1. Ta5F (C2/m), no spin: r²SCAN ρ_calc 15.21 g/cm³, cohesive energy per atom 7.42 eV atom⁻¹, density of states at the Fermi level 0.889 per eV per atom
2. orthorhombic AgNiO3 (Cmmm): r²SCAN ρ_calc 6.89 g/cm³, energy relative to competing phases 87 meV per atom, cohesive energy per atom 3.77 eV atom⁻¹, density of states at the Fermi level 0.25 per eV per atom
3. Zr2PON (Pbca): r²SCAN+rVV10 atomic volume 14 Å³ per atom
4. CrO(OH) (Pmn21): r²SCAN+U incompressibility 182 GPa [experimental value: bulk modulus = 191 GPa (300 K, synchrotron X-ray diffraction to 6.2 GPa)]
5. trigonal CoMo3S8 (P3m1): r²SCAN atomic volume 18 Å³ per atom
6. rhombohedral ScGaAl2O6 (R3): G0W0 with the Bethe-Salpeter equation (from r²SCAN) theoretical optical band gap (G0W0-BSE) 6.80 eV, G0W0-BSE energy of the first direct exciton 6.80 eV, theoretical exciton binding energy Eb accounted for in the optical band gap 0.58 eV
7. orthorhombic Ti3Cr3GaGe2 (Pnma): r²SCAN ΔHf -0.4 eV atom⁻¹
8. trigonal MnRhGa (P3m1): r²SCAN shear modulus G 64 GPa, E 168 GPa
9. hexagonal Ba2LaTi3H3O6 (P6_3/mmc), double counting: following, kelvin: 600: r²SCAN+DMFT at 600 K magnetic-ion share of the DMFT DOS at the gap edge where that share is smaller (0 if gapless or if a wide band sets the gap) 0.00 %
10. pyrite-type SiN2: r²SCAN atomic volume 7 Å³ per atom
11. monoclinic Li9Al13Cr6O30 (P2/m): r²SCAN+U atomic volume 9 Å³ per atom
12. tetragonal InIrO (P4/nmm): r²SCAN (remark: the magnetic order is undecided) net magnetization 0.1 μB/atom
13. orthorhombic Mn5CoGe2 (Amm2), (011) slab: r²SCAN surface energy per unit area 1.2 J/m²
14. orthorhombic Zr5N6 (Cmcm): r²SCAN shear modulus G 111.7 GPa, E 289 GPa
15. orthorhombic Mo4CH2 (Pbam), (130) slab: r²SCAN surface energy per unit area 2.7 J/m²
16. SrCu3O4 (Cmmm): r²SCAN+U (remark: with a gain too small to trust) modulation period of the spiral spin structure 7 Å, canting angle from collinear alignment of the spin spiral's closest spins that rotate relative to each other 88 deg, spin rotation per unit length along the spiral propagation direction 538 ° per nm
17. Sr2NiSi (R3m): r²SCAN+rVV10 theoretical Eg 0.0 eV
18. tetragonal Li3Be2(PO4)F4 (I-4): an optimally tuned hybrid theoretical Eg 11.5 eV
19. monoclinic Ga2IrO6 (C2): HSE theoretical Eg 1.3 eV
20. low-temperature phase MnBi (P63/mmc): r²SCAN shear modulus G 26 GPa, E 66 GPa
21. orthorhombic ordered Mg1.5Zn0.5Fe2Pd3Al3 (Pmmm): r²SCAN ΔHf -0.5 eV atom⁻¹
22. Ba5Mo2Tc3O15 (P63/mmc): SCAN site magnetic moment (max.) 1.40 μ_B, saturation magnetic polarisation Js 0.00 T, Fermi-level spin polarization magnitude 0.00 %
23. orthorhombic TcMn4OsZn2C (Pmmm), (112) slab: r²SCAN surface energy per unit area 2.0 J/m²
24. triclinic Sn2SiTe6 (P-1): r²SCAN+rVV10 ρ_calc 5.94 g/cm³, energy relative to competing phases 24 meV per atom, cohesive energy per atom 3.12 eV atom⁻¹, density of states at the Fermi level 0.34 per eV per atom